DFT results

GAM run on LiRuF6 [P312] finished: magnetic moment = 0.38 μB per atom
SCAN run on Mn2PtGe [P4/mmm], ε_[100] = -3.6%, uniaxial finished: magnetic moment = 1.98 μB per atom
HSE06 run on GdGa3O6 [R3] finished: magnetic moment = 0.70 μB per atom
r2SCAN run on MnCo2Al3 [P4/mmm] (remark: doubtful) finished: magnetic moment = 0.28 μB per atom
PBEsol+SOC run on NaErSe2 [R-3m] finished: magnetic moment = 0.69 μB per atom
LDA run on ReVS3Te [P3m1] finished: magnetic moment = 0.07 μB per atom
mBEEF run on Co3NiMn4 [Im-3m] finished: magnetic moment = 2.20 μB per atom
PBEsol run on Sr2CoZnO2Se2 [P3m1], ε_[11-20] = -1.5%, uniaxial (remark: not the ground state; doubtful: the k-mesh, or the interpolation on it, may be too coarse) finished: magnetic moment = 0.37 μB per atom
MN15-L run on CrAg8 [I4/mmm] finished: magnetic moment = 0.54 μB per atom
LDA run on quaternary Heusler CrFeCoGa [F-43m] finished: magnetic moment = 0.50 μB per atom; vs measured: saturation moment per atom 0.5175 μB (cubic quaternary Heusler, LiMgPdSn type, 8 K, magnetisation isotherm)
mBEEF run on NaGdSe2 [R-3m] finished: magnetic moment = 1.75 μB per atom
optPBE-vdW run on CmPt2 [Fd-3m] finished: magnetic moment = 2.33 μB per atom
PBEsol run on FeInF6 [R-3] (remark: not the ground state) finished: magnetic moment = 0.62 μB per atom
optB88-vdW+U run on Sr2MnSeO6 [I4/m] (remark: not the ground state) finished: magnetic moment = 0.30 μB per atom
PBEsol run on Mn2Ge3S2Se3 [R3m], at a pressure of 0.5 GPa finished: magnetic moment = 0.97 μB per atom
MS-PBEl run on PdNi2Ga [P4/mmm], (110) biaxial strain, ε = +0.8% finished: magnetic moment = 0.25 μB per atom